Calculated properties

According to PBEsol, HgZnS2 (P3m1) (remark: without LO-TO splitting) has a highest phonon wavenumber at q = 0 (without LO–TO splitting) of 325 cm^-1.

At the PBEsol on HSE06 bands+SOC level, zincite (zinc oxide) (-0.5% equibiaxial strain in (0001)) shows an electron mobility averaged over all directions at 300 K of 316.8 cm²/(V s), an electron mobility μn (avg. in strained plane, T = 300 K) of 337.8 cm²/(V s) and a μe at 300 K (⊥ strained plane) of 274.8 cm²/(V s). When unstrained ZnO (adamantine, P63mc) is measured, the electron mobility is 200 cm²/(V s) (300 K, Hall mobility).

At the PBEsol level, tetragonal Hf2ZrTiN4 (hafnium zirconium titanium nitride) (I4/mmm) (remark: without LO-TO splitting) shows a highest phonon wavenumber at q = 0 (without LO–TO splitting) of 551 cm^-1.

At the PBEsol level, tetragonal Al-Co-Ag compound AlCo2Ag (P4/mmm) (remark: without LO-TO splitting) shows a highest phonon wavenumber at q = 0 (without LO–TO splitting) of 305 cm^-1.

At the r²SCAN level, B2 MgLa (Pm-3m) shows an elastic constant C44 of 37.08 GPa, an orientationally averaged unscreened plasma frequency of 3.567 eV, a ρ0λ averaged over transport directions of 15.98 10⁻¹⁶ Ω m² and a ν_VRH of 0.252.

At the r²SCAN level, tetragonal cadmium fluoride (P42/mnm) shows a calculated energy band gap of 3.53 eV. As measured, CdF2 (Fm-3m) has a band gap of 7.8 eV (an indirect gap, at an unstated temperature).

At the PBE level, trigonal Pt-Al compound Pt2Al3 (P-3m1) (+3% equibiaxial strain in (0001)) shows an electronic DOS in a window of about ±0.2 eV centered on the Fermi energy of 0.189 states/eV per atom.

At the PBEsol level, half-Heusler MgNiBi shows a cell volume per atom of 19.7 Å^3/atom.

At the PBEsol level, orthorhombic Ta-W-Mo compound TaWMo2 (Cmm2) shows an incompressibility of 273 GPa.

According to PET-MAD-S 1.6 (machine-learned potential), trigonal TaVGe (tantalum vanadium germanide) (P3m1) has a shear modulus (VRH average) of 47.99 GPa, an isotropic Young's modulus in the Voigt–Reuss–Hill (VRH) scheme of 131.3 GPa, an elastic constant C11 of 223.6 GPa, an elastic constant C12 of 118.4 GPa, an elastic constant C13 of 137.4 GPa and an elastic constant C33 of 277.3 GPa.

According to PBEsol, trigonal TaWN (tantalum tungsten nitride) (P3m1) has an electronic DOS in a window of about ±0.2 eV centered on the Fermi energy of 0.578 states/eV per atom, an average Fermi velocity of 6.257 10⁵ m/s, a shear modulus (VRH average) of 105.4 GPa, an isotropic Young's modulus in the Voigt–Reuss–Hill (VRH) scheme of 284.7 GPa, an elastic constant C11 of 446.9 GPa and an elastic constant C12 of 192.5 GPa.

At the PBEsol level, WNbC2 (P-6m2) (on the lattice of TaNbC2) shows a basal-plane ρλ of 8.441 10⁻¹⁶ Ω m² and a ρ0λ along c of 34.14 10⁻¹⁶ Ω m².

At the PET-OMat-S (machine-learned potential) level, Al3BN4 (P63mc) shows an energy of mixing ΔE_mix (reference states: AlN and BN, both in space group P63mc) of 169.0 meV/atom.

At the LDA level, zinc-blende cadmium telluride shows a cell volume per atom of 32.9 Å^3/atom. As measured, it has a volume of 34.01 Å³/atom (diffraction).

At the rev-vdW-DF2 level, hexagonal cesium peroxide (P63/mmc) shows a cell volume per atom of 25.5 Å^3/atom. When CsO (Immm) is measured, the volume is 26.11 Å³/atom (diffraction).

According to MACE-MPA-0 (machine-learned potential), hcp Zn (P63/mmc) (+1.2% uniaxial strain along [11-20]) has a cell volume per atom of 15.2 Å^3/atom. Measurements on unstrained Zn (P63/mmc) find a volume of 15.21 Å³/atom (diffraction).

At the PBEsol level, chalcopyrite LiInTe2 (I-42d) shows an elastic constant C33 of 38.34 GPa, an elastic constant C44 of 14.91 GPa, a ν_VRH of 0.325, a vL (polycrystal) of 2.873 km s⁻¹, an isotropic aggregate VS of 1.463 km s⁻¹ and a Debye characteristic temperature from elastic data of 153.1 K.

According to PBEsol, tetragonal WSiAs (P4/nmm) has a cell volume per atom of 15.2 Å^3/atom.

According to rev-vdW-DF2, orthorhombic Si2CSn (Fmm2) (-1% uniaxial strain parallel to [001]) has a strain-induced change in total energy of 0.889 meV/atom and an axial stress under uniaxial loading (tensile positive) of -1.486 GPa.

At the PBEsol level, diamond cubic silicon (Fd-3m) (remark: without LO-TO splitting) shows a highest phonon wavenumber at q = 0 (without LO–TO splitting) of 508 cm^-1. When it is measured, the highest zone-centre phonon is 520 cm⁻¹ (diamond cubic, single crystal, micro-Raman).

According to r²SCAN, trigonal Ti-Ru-Al compound TiRu3Al2 (P-3m1) has a ρ0λ along c of 11.98 10⁻¹⁶ Ω m².

According to r²SCAN, cubic cesium auride (Pm-3m) (-3.6% uniaxial strain parallel to [001]) has a calculated minimum vertical band gap of 1.693 eV.

According to PW91, trigonal TaNbSi (tantalum niobium silicide) (P3m1) has a basal-plane ρλ of 11.65 10⁻¹⁶ Ω m² and a ρ0λ along c of 17.15 10⁻¹⁶ Ω m².

According to PBE, rhombohedral ordered Sc0.5Al0.5N (R-3m) has a harmonic mean of the directional hole effective masses of 0.484 m_e.

At the PET-OMAD-S (machine-learned potential) level, LuZnSn (F-43m) shows a shear modulus (VRH average) of 15.57 GPa, an isotropic Young's modulus in the Voigt–Reuss–Hill (VRH) scheme of 43.20 GPa, an elastic constant C11 of 97.93 GPa, an elastic constant C12 of 46.66 GPa, an elastic constant C44 of 11.02 GPa and a ν_VRH of 0.387.

According to LDA, tetragonal CdPb2S2Se (I4/mmm) has an electronic DOS in a window of about ±0.2 eV centered on the Fermi energy of 0.028 states/eV per atom.

According to PBEsol, Ti2AlC MAX phase (P63/mmc) has a unit cell dimension a of 3.038 Å, a c-axis length of 13.63 Å, a density ρ of 4.108 g/cm³, a ⟨dNN⟩ of 2.285 Å, a shortest Ti–X distance (X in the first shell) of 2.090 Å and a maximum distance from Ti to its first-shell neighbors of 2.090 Å. When Ti2AlC (P63/mmc) is measured, a = 3.04 Å (Cr2AlC type) and the density is 4 g/cm³ (polycrystal, 298 K).

At the PBEsol level, rhombohedral Al-Cu compound AlCu (R-3m) shows an electronic DOS in a window of about ±0.2 eV centered on the Fermi energy of 0.328 states/eV per atom, an average Fermi velocity of 9.266 10⁵ m/s, a shear modulus (VRH average) of 45.59 GPa, an isotropic Young's modulus in the Voigt–Reuss–Hill (VRH) scheme of 121.4 GPa, an elastic constant C11 of 162.5 GPa and an elastic constant C12 of 105.0 GPa. In the lab, AlCu (C2/m) shows a Young's modulus of 155 GPa.

According to HSE06, hexagonal silicon carbide (P-6m2) (-0.5% equibiaxial strain in (0001)) has a calculated minimum vertical band gap of 2.693 eV. When unstrained SiC (cubic, F-43m) is measured, the smallest direct gap is 6.0 eV (300 K).

At the PBEsol level, D022 NbGa3 (-1.5% equibiaxial strain in (001)) shows a unit cell dimension a of 3.717 Å, a c-axis length of 8.732 Å, a density ρ of 8.317 g/cm³, a ⟨dNN⟩ of 2.628 Å, a shortest Nb–X distance (X in the first shell) of 2.628 Å and a maximum distance from Nb to its first-shell neighbors of 2.867 Å. In the lab, unstrained NbGa3 (D022, I4/mmm) shows a = 3.78, c = 8.71 Å.

According to PBEsol, trigonal Ti2TaC2N (P-3m1) has a density ρ of 8.630 g/cm³, a ⟨dNN⟩ of 2.150 Å, a unit cell dimension a of 3.060 Å, a c-axis length of 7.467 Å and an average distance from the Ti site to its 6 nearest neighbors of 2.144 Å.

According to r²SCAN, tetragonal VWGe4 (vanadium tungsten germanide) (P4/mmm) has a cell volume per atom of 14.8 Å^3/atom.